r2SCAN gives Nb2Cu intermetallic (P4/nmm) a density of electronic states g(E) within roughly 0.2 eV on either side of the Fermi level of 0.726 states/eV per atom, a Drude ħω_p (rms average over x, y and z) of 4.949 eV, an intraband plasma frequency ωp (E ∥ ab) of 5.263 eV, a Drude plasma energy ħω_p along the c axis of 4.253 eV, an orientationally averaged ρλ figure of merit of 10.19 10⁻¹⁶ Ω m² and a basal-plane ρλ of 8.856 10⁻¹⁶ Ω m². LDA predicts that Pd2CuSn (I4/mmm) (-3% biaxial strain in the (010) plane) has a density of electronic states g(E) within roughly 0.2 eV on either side of the Fermi level of 0.355 states/eV per atom and a mean Fermi speed of 8.706 10⁵ m/s. mBEEF gives C3Si4Sn3 (R3m) (+3% biaxial strain in the (0001) plane) (remark: doubtful) a density of electronic states g(E) within roughly 0.2 eV on either side of the Fermi level of 0.064 states/eV per atom. WC gives ordered In0.5Al0.5Ge (P4/mmm) (on the lattice of InAlSn2) a density of electronic states g(E) within roughly 0.2 eV on either side of the Fermi level of 0.435 states/eV per atom and a mean Fermi speed of 9.115 10⁵ m/s. AM05 gives Cd2AgZn (P4mm) a density of electronic states g(E) within roughly 0.2 eV on either side of the Fermi level of 0.281 states/eV per atom and a mean Fermi speed of 11.08 10⁵ m/s. OFR2 predicts that the niobium tungsten vanadium carbide Nb2W2VC5 (P3m1) has a density of electronic states g(E) within roughly 0.2 eV on either side of the Fermi level of 0.595 states/eV per atom. r2SCAN gives the cobalt ruthenium fluoride CoRuF6 (R-3) (at 3 GPa) (remark: doubtful: the run may have ended in a false, metastable or unconverged electronic or spin state) a density of electronic states g(E) within roughly 0.2 eV on either side of the Fermi level of 0.555 states/eV per atom and a spin polarization ratio near the Fermi energy of -100 %. r2SCAN predicts that TiNb3 (P4/nmm) has a density of electronic states g(E) within roughly 0.2 eV on either side of the Fermi level of 1.639 states/eV per atom. r²SCAN+SOC gives the titanium niobium boride TiNb3B4 (Pmm2) a density of electronic states g(E) within roughly 0.2 eV on either side of the Fermi level of 0.263 states/eV per atom. SCAN predicts that B11 AgTi (+1.6% uniaxial strain along [110]) has a density of electronic states g(E) within roughly 0.2 eV on either side of the Fermi level of 0.377 states/eV per atom, a mean Fermi speed of 4.560 10⁵ m/s, an E_strain of 1.255 meV/atom and a uniaxial stress σ (positive in tension) of 1.477 GPa. MS-PBEl gives SrZn2Al2 intermetallic (I4/mmm) (on the lattice of LaZn2Al2) a density of electronic states g(E) within roughly 0.2 eV on either side of the Fermi level of 0.348 states/eV per atom. r²SCAN+SOC predicts that Ta8Al (I4/mmm) has a density of electronic states g(E) within roughly 0.2 eV on either side of the Fermi level of 0.985 states/eV per atom. PBEsol gives Mo5NbRh2 intermetallic (P-4m2) (on the lattice of Ta5NbRh2) a density of electronic states g(E) within roughly 0.2 eV on either side of the Fermi level of 1.380 states/eV per atom. r2SCAN gives Ta2W4Mo intermetallic (R-3m) a density of electronic states g(E) within roughly 0.2 eV on either side of the Fermi level of 0.369 states/eV per atom. PBEsol predicts that Zr4AgCu intermetallic (Cmmm) has a density of electronic states g(E) within roughly 0.2 eV on either side of the Fermi level of 0.661 states/eV per atom, a Hill shear modulus of 42.92 GPa, a Young's modulus E in the Hill approximation of 114.6 GPa, a Drude ħω_p (rms average over x, y and z) of 4.011 eV, an orientationally averaged ρλ figure of merit of 14.64 10⁻¹⁶ Ω m² and a Voigt-Reuss-Hill Poisson ratio ν_VRH of 0.335. PBEsol gives HfTa2Ru3 intermetallic (P4/mmm) (on the lattice of HfZr2Ru3) a density of electronic states g(E) within roughly 0.2 eV on either side of the Fermi level of 1.252 states/eV per atom, a Drude ħω_p (rms average over x, y and z) of 4.512 eV, an intraband plasma frequency ωp (E ∥ ab) of 4.849 eV, a Drude plasma energy ħω_p along the c axis of 3.750 eV, an orientationally averaged ρλ figure of merit of 8.822 10⁻¹⁶ Ω m² and a basal-plane ρλ of 7.586 10⁻¹⁶ Ω m². M06-SX gives ScHf5 intermetallic (P-62m) a density of electronic states g(E) within roughly 0.2 eV on either side of the Fermi level of 0.366 states/eV per atom. r2SCAN gives the niobium platinum sulfide NbPt2S6 (C2/m) a density of electronic states g(E) within roughly 0.2 eV on either side of the Fermi level of 0.527 states/eV per atom. Measurements on Ti3AlC (Pm-3m) find a shear modulus of 83.4 GPa (powder) and a Young's modulus of 208.9 GPa (powder). PBEsol gives the titanium aluminum carbide Ti3AlC (Pm-3m) a density of electronic states g(E) within roughly 0.2 eV on either side of the Fermi level of 0.586 states/eV per atom, a Hill shear modulus of 107.9 GPa, a Young's modulus E in the Hill approximation of 265.2 GPa, a C11 of 346.0 GPa, a C12 of 71.12 GPa and a C44 of 91.76 GPa. LDA gives the tungsten silicide WSi (P4/nmm) a density of electronic states g(E) within roughly 0.2 eV on either side of the Fermi level of 0.240 states/eV per atom and a mean Fermi speed of 5.001 10⁵ m/s. PBEsol gives pentacopper silicide (Cu5Si) (P-62m) a density of electronic states g(E) within roughly 0.2 eV on either side of the Fermi level of 0.315 states/eV per atom. MS1 gives WMoC (P-3m1) a density of electronic states g(E) within roughly 0.2 eV on either side of the Fermi level of 0.464 states/eV per atom. PBEsol predicts that CGe3NbSi3 (Amm2) has a density of electronic states g(E) within roughly 0.2 eV on either side of the Fermi level of 0.377 states/eV per atom. PBEsol predicts that La4Sc intermetallic (R-3m) has a density of electronic states g(E) within roughly 0.2 eV on either side of the Fermi level of 1.681 states/eV per atom, a Hill shear modulus of 18.08 GPa, a Young's modulus E in the Hill approximation of 45.11 GPa, a C11 of 59.90 GPa, a C12 of 18.49 GPa and a C13 of 11.92 GPa. r2SCAN predicts that MgLaAlPb2 (P3m1) has a density of electronic states g(E) within roughly 0.2 eV on either side of the Fermi level of 0.126 states/eV per atom. optB88-vdW predicts that Zr6MoSn intermetallic (Pm-3) has a density of electronic states g(E) within roughly 0.2 eV on either side of the Fermi level of 1.653 states/eV per atom. vdW-DF-cx gives the barium iridium zinc oxide Ba2IrZnO6 (Fm-3m) (+2% biaxial strain in the (001) plane, other dimensions held) (remark: not the ground state) a density of electronic states g(E) within roughly 0.2 eV on either side of the Fermi level of 0.400 states/eV per atom, a spin polarization ratio near the Fermi energy of 33.27 % and a maximum atom-resolved spin moment of 1.266 Bohr magnetons. MS2 predicts that RhPdZnAl intermetallic (P4mm) (-1.5% uniaxial strain along [110]) has a density of electronic states g(E) within roughly 0.2 eV on either side of the Fermi level of 0.332 states/eV per atom and a mean Fermi speed of 5.576 10⁵ m/s. PBEsol gives BCo2GeLa (I4mm) a density of electronic states g(E) within roughly 0.2 eV on either side of the Fermi level of 0.570 states/eV per atom, a Hill shear modulus of 71.16 GPa, a Young's modulus E in the Hill approximation of 179.0 GPa, a C11 of 233.0 GPa, a C12 of 97.90 GPa and a C13 of 88.49 GPa. TPSS predicts that L10 IrV (P4/mmm) has a density of electronic states g(E) within roughly 0.2 eV on either side of the Fermi level of 1.083 states/eV per atom and a mean Fermi speed of 4.470 10⁵ m/s. HSE06+D3(BJ) gives the zirconium tungsten sulfide ZrWS4 (P-6m2) a density of electronic states g(E) within roughly 0.2 eV on either side of the Fermi level of 0.227 states/eV per atom, a Hill shear modulus of 38.90 GPa, a Young's modulus E in the Hill approximation of 96.86 GPa and a Voigt-Reuss-Hill Poisson ratio ν_VRH of 0.245. BLYP predicts that B2LaNRh2 (I4/mmm) has a density of electronic states g(E) within roughly 0.2 eV on either side of the Fermi level of 0.169 states/eV per atom.